NaZnMoO4(OH) (Pnma): theory against experiment

Volume. Experiment gives 12.46 Å³/atom (diffraction). Calculations give 12.06 Å³/atom with r2SCAN+rVV10 and 12.28 Å³/atom with r2SCAN meta-GGA.

Density. Experiment gives 3.965 g/cm³ (single crystal, calculated from lattice parameters, X-ray). Calculations give 4.06 g/cm³ with r2SCAN+rVV10 and 3.99 g/cm³ with r2SCAN meta-GGA.